How well do first-principles methods describe C6H8N10 (P21/c)?

### Volume
| source | value | notes |
|---|---|---|
| r²SCAN+rVV10 | 9.4 Å³/atom | calculated |
| r²SCAN+D4 | 9.6 Å³/atom | calculated |
| lab | 9.92 Å³/atom | 100 K, diffraction |